Task: estimate the DFT (r2SCAN) result for Al₂Co₃Cu in Cm (remark: doubtful: it relaxed to a cell whose proportions differ from the given one's by over 8%).
Answer: ΔHf -0.18 eV/atom

Q: What does DFT-LDA give for Ba₂N₅Zr₂ in P4/mmm (lattice fixed to that of Ba₂Zr₂O₅)?
A: The electronic density of states near the Fermi level (within about 0.2 eV) is 0.827 states/eV per atom.

Task: estimate the DFT-LDA result for MnS2 in P63mc (spins up-up-down-down).
Answer: theoretical Eg 0.00 eV
In experiments on MnS2 (Pa-3), the band gap is 2.0 eV (approximate value quoted from Zhou et al.).

Q: What does SevenNet-l3i5 (machine-learned potential) give for GeLi₂S₂Se₂Zn in Fmm2?
A: The lowest Γ-point phonon frequency excluding acoustic modes (imaginary reported as negative) is 72.22 cm⁻¹.

Q: What does hybrid DFT (HSE06) give for Ag₂Ba₂InS₂Se₄Y in C2/m (ε_[100] = +0.75%, uniaxial)?
A: The atomic volume is 25.8 Å^3/atom.

Task: estimate the hybrid DFT (HSE06) result for ReV in P2₁/m.
Answer: electronic density of states near the Fermi level (within about 0.2 eV) 0.402 states/eV per atom and average Fermi velocity 6.445 10⁵ m/s

Q: What does DFT (PBEsol) give for CuTa₉ in Cmmm (pressure: 3 GPa)?
A: The atomic volume is 16.9 Å^3/atom.

Q: What does hybrid DFT (HSE06) give for ordered Sr₀.₅Ca₀.₅Se₂ in P4/nbm?
A: The theoretical lowest direct bandgap is 2.225 eV and the median photon energy hν for optical transitions is 6.080 eV.

Q: What does HSE06+D3(BJ) give for tin monoxide in Pmn2₁ (strained +2.25% in shear between [100] and [001])?
A: The theoretical lowest direct bandgap is 2.760 eV.
In the lab, unstrained SnO (P4/nmm) shows a smallest direct gap of 2.5 eV.

Q: What does DFT (PBEsol) give for Bi₄Cs₃RbSn₄ in Cm (ε_[001] = -3%, uniaxial)?
A: The atomic volume is 41.2 Å^3/atom.

Task: estimate the TASK result for KMn₃O₆ in C2/m.
Answer: total magnetic moment per atom 1.00 μ_B/atom

Q: What does HSE06+BSE give for CaF₆Ge in P3̄1c?
A: The Eb^exc of the direct-exciton ground state is 2.795 eV, the excitation energy of the lowest-lying bright excitonic state is 6.613 eV, the photon energy at which the absorption coefficient reaches 10 μm⁻¹ is 6.546 eV, the reflectance at 589 nm is 3.757 % and the refractive index at 589 nm is 1.481.